Crystal	Space group	System	Functional	Remark	Result	observed
CsRbLiInH6	P3m1, trigonal	+0.8% (0001) biaxial strain	PET-MAD-S 1.6 (machine-learned potential)	-	average volume per atom 17.4 Å³ per atom	-
TaPtSi	Pnma, orthorhombic	-	DFT (LDA)	-	calculated Eg 0.00 eV	-
Ca2SnO4	Pbam, orthorhombic	at 9 GPa	vdW-DF3-opt1	-	average volume per atom 12.2 Å³ per atom	Ca2SnO4 (Pbam) at ambient pressure: volume = 13.02 Å³/atom (diffraction)
Au3Si	Pmmm, orthorhombic	-	DFT (r2SCAN)	-	heat of formation 0.17 eV per atom	-
Cs4Au2SbP	Amm2, orthorhombic	-	r2SCAN+rVV10+SOC	-	calculated minimum vertical band gap 1.231 eV	-
Mg2Zn2SnGeO8	C2/m, monoclinic	-	DFT-PBEsol	-	heat of formation -1.99 eV per atom	-
Cr2Mn	Cmcm, orthorhombic	-1.6% (010) biaxial strain	MEAM (force field)	-	strain energy 5.573 meV atom⁻¹; mean in-plane stress (negative in compression) -4.462 GPa	-
HfTaV2C4	Cmmm, orthorhombic	-	DFT (LDA)	doubtful: it includes the strain energy of another functional's geometry	heat of formation -0.63 eV per atom	-
SrMgPdGe2	I-4m2, tetragonal	strained +3% in shear between [100] and [001]	DFT (r2SCAN)	-	average nearest-neighbour interatomic distance 2.709 Å; minimum first-shell coordination distance d_min of Ge 2.509 Å; longest Ge–neighbour distance in the first coordination sphere 2.680 Å	-
K3AuI2	I4/mmm, tetragonal	-	DFT (LDA)	-	conduction-band effective mass 0.60 m_e	-
Sn5S3Se2	Immm, orthorhombic	using the Pb5S3Se2 cell parameters	vdW-DF3-opt1	-	calculated Eg 0.00 eV	SnS0.60Se0.40 (alloy, Pnma): band gap = 1.13 eV (nanostructure, diffuse reflectance)
Al4PAs2Sb	P-4m2, tetragonal	-	DFT (r2SCAN)	without LO-TO splitting	highest-frequency Γ mode without LO–TO splitting 418 cm-1	-
Ti2PtPdGa2	P-6m2	at 16 GPa	DFT-PBEsol	-	lattice parameter along the a axis 4.286 Å; cell length c 5.164 Å; calculated density 10.85 g cm⁻³; average nearest-neighbour interatomic distance 2.509 Å; minimum first-shell coordination distance d_min of Ti 2.578 Å; longest Ti–neighbour distance in the first coordination sphere 2.792 Å	-
KH2SI	Pmma, orthorhombic	-	DSH	-	calculated Eg 6.78 eV	-
RuRh4Ti5	P4/mmm, tetragonal	-	DFT (r2SCAN)	-	lattice parameter along the a axis 3.130 Å; cell length c 14.98 Å; calculated density 8.512 g cm⁻³; average nearest-neighbour interatomic distance 2.667 Å	-
Cu2ZnSiS4	Pc, monoclinic	+1.5% (001) biaxial strain	DFT-PBEsol	-	strain energy 3.952 meV atom⁻¹; mean in-plane stress (negative in compression) 2.388 GPa	-
CaTlSeCl	R3m, rhombohedral	using the CaTlSeBr cell parameters	HSE06+BSE	-	refractive index at 589 nm including excitonic effects 2.526	-
HfTiN2O	I4mm	-0.8% biaxial strain in the (110) plane	DFT-PBEsol	doubtful	orientationally averaged electronic relative permittivity εr,∞ 7.526; mean long-wavelength refractive index 2.743	-
V3Se	Pm-3n, cubic	-	WC	-	average volume per atom 13.1 Å³ per atom	-
Zr2SSeTe2	P3m1, trigonal	-	rMS-RPBEl	doubtful: it includes the strain energy of another functional's geometry	heat of formation -1.16 eV per atom	-
IrNiCu4	P4/mmm, tetragonal	-	DFT (r2SCAN)	-	ρλ figure of merit for c-axis transport 17.19 10⁻¹⁶ Ω m²	-
Zr3VC4	Cmmm, orthorhombic	-	BLYP	-	D(E) averaged from about 0.2 eV below to about 0.2 eV above EF 0.393 states/eV per atom	-
half-Heusler NaMgP	F-43m, cubic	-	MN15-L	-	calculated Eg 1.97 eV	-
Mg4Cu3AgSb4	P-43m	-	DFT (r2SCAN)	-	average volume per atom 20.5 Å³ per atom	-
Sr2GeO4	Ama2, orthorhombic	-	rev-vdW-DF2	-	calculated Eg 3.31 eV	-
rock-salt CdO	-	under uniaxial strain of -0.8% in the [001] direction	r2SCAN-L	-	D(E) averaged from about 0.2 eV below to about 0.2 eV above EF 0.168 states/eV per atom; mean carrier speed at the Fermi energy 1.994 10⁵ m/s; strain energy 0.406 meV atom⁻¹; applied uniaxial stress (σ > 0 for tension) -1.162 GPa	-
VMo2CrO6	R3	at 8 GPa	DFT (LDA)	-	D(E) averaged from about 0.2 eV below to about 0.2 eV above EF 0.425 states/eV per atom	-
CuAg2C3N3S3	Cm, monoclinic	+3.6% (001) biaxial strain	DFT (r2SCAN)	-	lattice parameter along the a axis 7.343 Å; lattice constant b 12.70 Å; cell length c 6.015 Å; calculated density 2.893 g cm⁻³; average nearest-neighbour interatomic distance 1.524 Å; minimum first-shell coordination distance d_min of S 1.659 Å	-
PdGe	P213, cubic	at 10 GPa	DFT (r2SCAN)	-	calculated Eg 0.00 eV	-
high-temperature tetragonal NbPO5	-	-	SevenNet-0 (machine-learned potential)	-	average volume per atom 12.7 Å³ per atom	NbPO5 (P4/n): volume = 11.97 Å³/atom (diffraction)
Ti6Mn3Al2Tl	Cmmm, orthorhombic	using the Ti6Mn3TlIn2 cell parameters	DFT-PBEsol	-	wavenumber of the lowest-lying optical phonon at the Brillouin zone centre (negative if imaginary) 91.23 cm-1	-
MoMn2Pt	P4/mmm	on the lattice of CrMn2Pt	DFT-PBEsol	-	D(E) averaged from about 0.2 eV below to about 0.2 eV above EF 0.771 states/eV per atom; mean carrier speed at the Fermi energy 4.120 10⁵ m/s; spin polarisation in the vicinity of the Fermi level -19.63 %; highest spin magnetic moment among all atomic sites 1.003 Bohr magnetons	-